Computed values

When a TaZr$_5$C$_6$(111) slab (C2/m) is calculated with the study of adsorption in HSE06+D4 (starting from r2SCAN's structures), the HSE06-D4 adsorption energy of OH is -1.525 eV. When Ga$_2$CdS$_4$ (C2/m) is calculated with r2SCAN meta-GGA, the ΔE$_f$ is -0.73 eV atom⁻¹. When SrFeIrO6 (P312) is calculated with r2SCAN meta-GGA, the volume is 13.1 Å3/atom. When ordered Cd$_{0.25}$Zn$_{0.75}$S (P$\bar{4}$3m) is calculated with r2SCAN+rVV10, the compression modulus is 76 GPa. When GaRh$_4$Ge$_3$ (R3) is calculated with r2SCAN meta-GGA, the compression modulus is 145 GPa. When Hf$_2$Er$_2$O$_7$ (Fd$\bar{3}$m) is calculated with HSE06 hybrid DFT (remark: without spin-orbit coupling), the electron Fermi-surface complexity factor calculated with the HSE06 hybrid functional is 0.9, the smallest principal electron effective mass (HSE06) is 0.61 m_0, the effective mass m* of electrons along the axis of largest mass from the HSE06 hybrid functional is 0.61 m_0, the min[E$_{CB2}$(k) − E$_{CB1}$(k)] for k near the CBM (HSE06) is 2.34 eV, the assured n-type complexity factor calculated with the HSE06 hybrid functional is 0.9 and the assured electron density-of-states effective mass (HSE06) is 0.58 m_0. When an ordered Sr$_{0.5}$Ca$_{0.5}$Zn(021) slab (Pmc2$_1$) is calculated with r2SCAN meta-GGA, the γ$_{surf}$ is 0.62 J/m2. When the (11-23) surface of YRh2Si (P63/mmc) is calculated with r2SCAN+rVV10, the γ$_{surf}$ is 2.18 J/m2. When YIr2B2 (Fddd) is calculated with r2SCAN meta-GGA, the volume is 14.6 Å3/atom. When it is measured, the volume is 14.40 Å³/atom (diffraction). We ran r2SCAN+rVV10 on In26AlP27 (F-43m) and found that its volume is 25.3 Å3/atom. We ran r2SCAN meta-GGA on Sc$_2$MgTe$_4$ (Fd$\bar{3}$m) and found that its volume is 31.7 Å3/atom. When a PtNi$_2$Si$_4$(31$\bar{2}$) slab (C2/m) (non-spin-polarized) is calculated with r2SCAN meta-GGA, the electron work function is 4.78 eV.